Computed values

Task: estimate the PET-OMAD-S (machine-learned potential) result for MgSn2 (space group R-3m).
Answer: elastic constant C44 16.08 GPa, Poisson's ratio (Hill average) 0.350, longitudinal speed of sound in a polycrystal 3.253 km/s, transverse speed of sound in a polycrystal 1.563 km/s and elastic Debye temperature 174.5 K

Q: What does r²SCAN give for V2Ru2Co3Pt (space group Fmmm)?
A: The density of states within about 0.4 eV of the Fermi level is 0.837 states/eV per atom, the highest zone-centre vibration of the computed cell is 294.4 cm⁻¹ and the energy of mixing from VRuPt2 and VRuCo2 in the P4/mmm structure is 12.16 meV/atom.

Task: estimate the r²SCAN result for HfZr2VN4 (space group No. 139) (remark: not the ground state).
Answer: formation energy -1.76 eV per atom

Task: estimate the r²SCAN0+SOC result for Ge2As2O (space group No. 36).
Answer: theoretical band gap 2.26 eV

Q: What does HSE give for Be2GeTiP4 (space group No. 82)?
A: The formation energy is -0.36 eV per atom.

Q: What does LDA give for InGaS2 (space group No. 31)?
A: The hole mass (harmonic mean over directions) is 0.396 m_e, the shear modulus (Hill average) is 28.44 GPa, the Young's modulus (Hill average) is 70.24 GPa, the Poisson's ratio (Hill average) is 0.235 and the longitudinal speed of sound in a polycrystal is 4.018 km/s.

Task: estimate the LDA result for strontium chromate(VI) (space group No. 141).
Answer: theoretical band gap 2.41 eV
When SrCrO4 (monazite-type, P21/c) is measured, the band gap is 2.45 eV (optical absorption).

Q: What does MACE-MPA-0 (machine-learned potential) give for Ba2OsO6 (space group No. 164)?
A: The volume is 15.0 Å³ per atom.

Q: What does HSE give for KMg4Sb3 (space group No. 123)?
A: The elastic constant C44 is -0.08 GPa.

Q: What does PBEsol+D3(BJ) give for K2Mg2PAs (space group No. 99) (remark: doubtful: it includes the strain energy of another functional's geometry)?
A: The formation energy is -0.69 eV per atom.

Q: What does r²SCAN give for Mg3ZnSe2Te2 (space group No. 5)?
A: The static dielectric constant is 7.8.

Q: What does HSE give for CoSnSi (space group No. 216) (remark: doubtful: it includes the strain energy of another functional's geometry)?
A: The formation energy is 0.08 eV per atom.

Task: estimate the HSE result for NaAsSe2 (space group R3m).
Answer: volume 23.1 Å³ per atom
In experiments on NaAsSe2 (Pc), the volume is 25.47 Å³/atom (100 K, diffraction).

Task: estimate the r²SCAN result for Mg2SnTe3 (space group No. 71).
Answer: elastic Debye temperature 248.2 K

Task: estimate the r²SCAN result for RuNi2Cu (space group No. 187) (biaxial ε∥ = +1%, (11-20) plane).
Answer: strain normal to the (11-20) plane -0.769 %

Q: What does HSE give for zinc nitride fluoride (space group No. 141)?
A: The theoretical smallest direct gap is 1.852 eV.

Task: estimate the r²SCAN result for Ta2Ti3Ir (space group No. 166).
Answer: formation energy -0.40 eV per atom

Q: What does r²SCAN give for trititanium tetranitride (space group No. 12)?
A: The theoretical smallest direct gap is 0.682 eV.

Task: estimate the GGA-PBEsol result for LaAg2Al2 (space group No. 139).
Answer: density of states within about 0.2 eV of the Fermi level 0.640 states/eV per atom, shear modulus (Hill average) 30.92 GPa, Young's modulus (Hill average) 82.67 GPa, elastic constant C11 129.6 GPa, elastic constant C12 45.60 GPa and elastic constant C13 74.41 GPa

Q: What does Stillinger-Weber (force field) give for Zn4SeTe3 (space group No. 25)?
A: The volume is 26.9 Å³ per atom.

Task: estimate the HSE result for Ba2LaS3 (space group P-3m1) (on the lattice of Ca2LaS3).
Answer: lowest optical phonon at the zone centre (negative if imaginary) 109.4 cm⁻¹

Q: What does rev-vdW-DF2 give for O1-nickel(IV) oxide (uniaxial [1-100] strain of -0.75%)?
A: The energy relative to the unstrained cell is 0.561 meV/atom and the uniaxial stress, positive in tension is -2.301 GPa.

Q: What does HSE give for Li4AgCl5 (space group No. 166)?
A: The theoretical smallest direct gap is 4.913 eV, the hole mass (harmonic mean over directions) is 2.345 m_e, the shear modulus (Hill average) is 15.78 GPa, the Young's modulus (Hill average) is 41.00 GPa, the elastic constant C11 is 55.55 GPa and the elastic constant C12 is 21.79 GPa.

Q: What does r²SCAN give for TiNb2CN2 (space group Amm2)?
A: The formation energy is -1.02 eV per atom.